Simulation summary

scheelite strontium tungstate (space group I41/a, no. 88) by GGA-PBEsol (remark: the highest of several in any direction) => LO phonon frequency at Γ 888 1/cm
kyawthuite (bismuth antimonate) by BLYP => static dielectric constant ε0 20.1 [measured: static permittivity 20.1 (powder, dielectric measurement at 1 MHz)]
Zn3As2 (zinc arsenide) (space group P42/nmc, no. 137) by MS2 => formation energy per atom -0.08 eV atom⁻¹ [measured: formation enthalpy -136 kJ/mol, or -0.282 eV/atom]
Fe2CoGa (space group F-43m, no. 216) by AM05 => formation energy per atom -0.15 eV atom⁻¹
ZrB12 (zirconium dodecaboride) (space group Fm-3m, no. 225) by RPBE => formation energy per atom -0.21 eV atom⁻¹
alpha-manganese sulfate by optB86b-vdW (remark: in its own antiferromagnetic order) => net spin moment 0.00 μB per atom
Na2Te (space group Fm-3m), on the r2SCAN+rVV10 structure by HSE06 with spin-orbit coupling => calculated smallest direct band-gap energy Eg,dir 2.67 eV
NaB3O5 (sodium triborate) (space group P21/c, no. 14) by LDA => V/N 10.6 Å³ per atom [measured: volume 11.12 Å³/atom (diffraction)]
Sr(NO3)2 (strontium nitrate) (space group Pa-3, no. 205) by r²SCAN => elastic stiffness coefficient c33 48.0 GPa, elastic stiffness coefficient c44 19.4 GPa, elastic stiffness coefficient c66 19.4 GPa [measured: C44 15.84 GPa (298 K)]
BaIn2O4 (space group P21/c, no. 14) by MS2 => lattice parameter a 10.411 Å, unit-cell parameter b 5.847 Å, c 14.464 Å, ∠(a, c) 110.04 °
alpha-dysprosium(III) sulfide by GGA-PBE => V/N 21.6 Å³ per atom [measured: volume 21.40 Å³/atom (diffraction)]
hexagonal Mn3Ge (space group P63/mmc, no. 194) by r2SCAN0 => lattice parameter a 5.791 Å, c 4.579 Å [measured: a = 5.347 Å (D0_19, composition Mn3.4Ge)]
orthoferrite TbFeO3 by HSE (remark: in its own antiferromagnetic order; 4f moments left out) => net spin moment 0.00 μB per atom
IrSi3 (iridium trisilicide) (space group P63mc, no. 186) by revPBE+D3 => net spin moment 0.00 μB per atom
RbSb (space group P212121) by r²SCAN => calculated Eg 0.83 eV [measured: band gap 0.88 eV]
wurtzite magnesium telluride, after r2SCAN+rVV10 structural relaxation by evGW0 => calculated smallest direct band-gap energy Eg,dir 4.30 eV [measured: band gap 3.49 eV (β, wurtzite, direct)]
LiYF4 (space group I41/a) by B3LYP => formation energy per atom -4.11 eV atom⁻¹
Ba3NiTa2O9 (space group P-3m1) by r2SCAN+rVV10 (remark: in its own antiferromagnetic order) => net spin moment 0.00 μB per atom
skutterudite LaRu4P12 by PBE0 => elastic stiffness coefficient c33 327 GPa, elastic stiffness coefficient c44 119 GPa, elastic stiffness coefficient c66 119 GPa
alpha-MoO3 (space group Pnma) by LAK (remark: without LO-TO splitting) => top zone-centre optical mode 1050 1/cm [measured: highest zone-centre phonon 995 cm⁻¹ (α, orthorhombic, powder, Raman-active modes only, Raman scattering)]
PtSe2 (platinum diselenide) (space group P-3m1, no. 164) by HSE (remark: it relaxed far from the starting structure; the highest of several in any direction) => LO phonon frequency at Γ 243 1/cm
Ba3MgTa2O9 (space group P-3m1) by BEEF-vdW => lattice parameter a 5.842 Å, c 7.176 Å [measured: a = 5.782, c = 7.067 Å (trigonal)]
RbFeMo2O8 (rubidium iron molybdate) (space group P-3m1, no. 164) by BLYP (remark: the highest polar mode's) => frequency of the q = 0 transverse optical mode 905 1/cm
B4C (boron carbide) (space group Cm, no. 8) by GGA-PBE => effective isotropic shear modulus μ 199 GPa, tensile modulus (isotropic) 466 GPa, isotropic Poisson ratio ν 0.173 [measured: B4C (R-3m): shear modulus 188 GPa (ceramic, hot pressed, 21.7 wt% C), Poisson's ratio 0.21 (298 K, approximate value); B4C (rhombohedral, R-3m): Young's modulus 441 GPa (293 K)]
Ba2V2Te2O11 (space group P21/m, no. 11) by PBE+D3 => lattice parameter a 7.506 Å, unit-cell parameter b 7.697 Å, c 9.603 Å, ∠(a, c) 93.75 °
BaSm2ZnO5 (space group Pnma, no. 62) by revPBE+D3 (remark: of the electrons alone, at long wavelengths) => refractive index 2.15, birefringence 0.0346
phenakite-type FLiBe by revPBE => V/N 11.8 Å³ per atom [measured: volume 10.82 Å³/atom (diffraction)]
cubic SrTiO3 (space group Pm-3m) by rVV10 => formation energy per atom -3.38 eV atom⁻¹ [measured: formation enthalpy -1653 kJ/mol (perovskite, galvanic cell measurements)]
RuIn3 (space group P42/mnm, no. 136) by revPBE+D3 => formation energy per atom -0.09 eV atom⁻¹
defect chalcopyrite mercury thiogallate, using the r²SCAN-relaxed structure by evGW0 => calculated smallest direct band-gap energy Eg,dir 3.14 eV [measured: smallest direct gap 2.85 eV (single crystal, 300 K, approximate, onset of direct transitions, Schottky barrier photosensitivity spectrum)]
InAlP2 (space group I-42d, no. 122) by revTPSS => lattice parameter a 5.690 Å, c 11.327 Å
3C-SiC (space group F-43m) by HSEsol => effective isotropic shear modulus μ 203 GPa, tensile modulus (isotropic) 474 GPa, isotropic Poisson ratio ν 0.168, elastic stiffness coefficient c11 421 GPa, elastic stiffness coefficient c12 147 GPa, elastic stiffness coefficient c13 147 GPa [measured: shear modulus 186 GPa (β), Young's modulus 420 GPa (β), Poisson's ratio 0.19 (β), C11 390 GPa (cubic), C12 132 GPa (give or take 10)]